First-principles data

We ran r²SCAN on MgSi7P2 (space group I-4m2) and found that its V/N is 20.5 Å³/atom.

We ran HSE06 on CsPbF3 (caesium lead fluoride) (space group Pnma) and found that its V/N is 22.7 Å³/atom. Experimentally, CsPbF3 (Pm-3m) has a volume of 21.77 Å³/atom (diffraction).

We ran optB86b-vdW on GaCl3 (gallium chloride) (space group P2_1/c) and found that its V/N is 27.0 Å³/atom. In the lab, GaCl3 (C2/m) shows a volume of 29.31 Å³/atom (diffraction).

When ScI2Cl (space group C2/m) is calculated with r²SCAN+rVV10, the V/N is 35.5 Å³/atom.

When the Pt-Pb compound Pt3Pb2 (space group Pnma) is calculated with r²SCAN, the V/N is 20.1 Å³/atom.

When PdCu3 (space group I4/mmm) is calculated with r²SCAN, the V/N is 12.4 Å³/atom. When PdCu3 (P4/mmm) is measured, the volume is 12.50 Å³/atom (diffraction).

We ran r²SCAN on ScTi2GeN2 (space group P6_3/mmc) and found that its V/N is 12.3 Å³/atom.

We ran r²SCAN on the lithium platinum boride Li2Pt3B (space group P4_332) and found that its V/N is 13.0 Å³/atom. When Li2Pt3B (P4332) is measured, the volume is 12.84 Å³/atom (diffraction).